Simulation summary

crystal, space group, functional, volume [Å³ per atom], lab value
Sn2Ge2S3Te, #6, rev-vdW-DF2, 24.9, -
HfSiO4, Pmn21, MACE-MPA-0+D3(BJ) (machine-learned potential), 10.1, HfSiO4 (I41/amd): volume 10.73 Å³/atom (diffraction)
Ag4BrCl3, #221, PET-OMAD-S+D3(BJ) (machine-learned potential), 20.0, -
AlIn2N3, #36, r2SCAN+rVV10, 13.6, -
GaIn3Se4, #6, PBE+D3(BJ), 28.0, -
pyrite-type PdAs2, -, DFT (PBEsol), 17.9, volume 17.87 Å³/atom (diffraction)
Ti2CN, #65, DFT (PBEsol), 9.6, -
Li2AlGaO4, Pc, SevenNet-l3i5 (machine-learned potential), 10.8, -
tetragonal GaAgS2, -, PET-MAD-S 1.6 (machine-learned potential), 21.5, volume 21.15 Å³/atom (diffraction)
GeSiO4, #9, DFT (PBE), 16.1, -
BiAgS2, #166, DFT (PBEsol), 27.9, BiAgS2 (P-3m1): volume 22.79 Å³/atom (diffraction)
Ag, Fm-3m, DFT (PBEsol), 16.6, "volume 17.05 Å³/atom (293 K, diffraction)"
SnGe, #51, MACE-MPA-0 (machine-learned potential), 29.3, -
Zn4Te3Se, #215, DFT (PBEsol), 26.5, -
PbBeP2, #160, PET-OMAD-S (machine-learned potential), 20.6, -
NiPt2Pd3Si3, #6, DFT (PBEsol), 13.6, -
chalcopyrite AlAgSe2, -, DFT-LDA, 23.5, volume 23.83 Å³/atom (diffraction)
normal spinel Al2MgO4, -, MACE-MPA-0+D3(BJ) (machine-learned potential), 9.5, volume 9.45 Å³/atom (diffraction)
Ti2O3, R-3c, PET-OMat-S (machine-learned potential), 10.6, volume 10.53 Å³/atom (diffraction)
TaNbAsP, Cm, DFT-LDA, 16.0, -
Hf3Zr, P-6m2, DFT (PBE), 22.7, -
InScN2, #156, r2SCAN+D3(BJ), 14.8, -
Bi4NbTa3, #5, DFT (PBEsol), 22.7, -
BC8 Ge, -, DFT (PBEsol), 21.0, "Ge (Fd-3m): volume 22.64 Å³/atom (298 K, diffraction)"